Y₃InTe₆ (space group No. 141)
functional: HSE06 hybrid DFT
calculated bandgap: 0.56 eV

MgIn₂I₄ (space group No. 135)
functional: HSE06 hybrid DFT
calculated bandgap: 2.70 eV

tin niobate (SnNb₂O₆) (space group No. 60)
functional: HSE06 hybrid DFT
calculated bandgap: 3.07 eV
observed: SnNb2O6 (C2/c): optical gap 2.33 eV (roughly, with about 2.45 eV in most powders from a flux, at an unstated temperature, by diffuse reflectance)

Sr₅Ru₂O₉ (space group No. 139), no spin
functional: r2SCAN meta-GGA
calculated bandgap: 0.00 eV

K₁₁Bi₅O₁₂ (space group No. 8)
functional: HSE06 hybrid DFT
calculated bandgap: 1.89 eV

GaRh₃O₆ (space group No. 146)
functional: HSE06 hybrid DFT
calculated bandgap: 2.96 eV

Au₆Sn₇Si₃P₁₂ (space group No. 35)
functional: HSE06 hybrid DFT
calculated bandgap: 0.56 eV

AuSi₃C₄As (space group No. 156)
functional: HSE06 hybrid DFT
calculated bandgap: 0.61 eV

WSb2O8 (space group Pc)
functional: HSE06 hybrid DFT
calculated bandgap: 2.88 eV

GeSiB₃₈As₃₈ (space group No. 143)
functional: HSE06 hybrid DFT
calculated bandgap: 1.74 eV

Ba₄In₂Te₂Se₅ (space group No. 127)
functional: HSE06 hybrid DFT
calculated bandgap: 2.66 eV

NiPd₃O₈ (space group No. 12)
functional: HSE06 hybrid DFT
calculated bandgap: 0.96 eV

scandium dioxide (ScO₂) (space group No. 12)
functional: HSE06 hybrid DFT
calculated bandgap: 5.31 eV

MgAl₂Ti₃O₁₀ (space group No. 2)
functional: HSE06 hybrid DFT
calculated bandgap: 4.32 eV

PbSc2O2 (space group I4/mmm)
functional: r2SCAN meta-GGA
calculated bandgap: 0.00 eV

SrCa₂PbTe₄ (space group No. 123)
functional: r2SCAN+rVV10
calculated bandgap: 1.55 eV

Sc₄Zr₅ (space group No. 187)
functional: r2SCAN meta-GGA
calculated bandgap: 0.00 eV

CuB₆AsSe (space group No. 53)
functional: HSE06 hybrid DFT
calculated bandgap: 1.24 eV

MoBO₄ (space group No. 141)
functional: r2SCANh
calculated bandgap: 1.84 eV

rock salt lead monosulfide
functional: HSE06 hybrid DFT
calculated bandgap: 0.87 eV
observed: band gap 0.41 eV (powder, diffuse reflectance)

calcium carbodiimide (CaCN₂) (space group No. 166)
functional: r2SCANh
calculated bandgap: 4.67 eV

sodium holmium tetrafluoride (NaHoF₄) (space group No. 12)
functional: r2SCAN0
remark: 4f levels left out
calculated bandgap: 10.46 eV

ordered In₀.₇₅Ga₀.₂₅N (space group No. 121)
functional: HSE06 hybrid DFT
calculated bandgap: 0.93 eV

Cu₅V₂O₈ (space group No. 2)
functional: r2SCAN+U
calculated bandgap: 0.41 eV

behierite (tantalum orthoborate)
functional: HSE06 hybrid DFT
calculated bandgap: 5.25 eV

Mg₃Al₄C₄S (space group No. 166)
functional: HSE06 hybrid DFT
calculated bandgap: 2.58 eV

BeIrSbSe2 (space group Pca21)
functional: HSE06 hybrid DFT
calculated bandgap: 2.13 eV

Ge₅As₄P₂₅ (space group No. 1)
functional: r2SCAN+rVV10
calculated bandgap: 0.00 eV

monoclinic BaCO3 (space group P21/m)
functional: HSE06 hybrid DFT
calculated bandgap: 6.26 eV

KPt₂Be₂ (space group No. 139)
functional: r2SCAN meta-GGA
calculated bandgap: 0.00 eV

Hg₆Cd₂ZrTi₇O₂₄ (space group No. 146)
functional: r2SCANh
calculated bandgap: 3.18 eV

Rb2Zn3Sn2Sb6 (space group I-43m)
functional: HSE06 hybrid DFT
calculated bandgap: 0.97 eV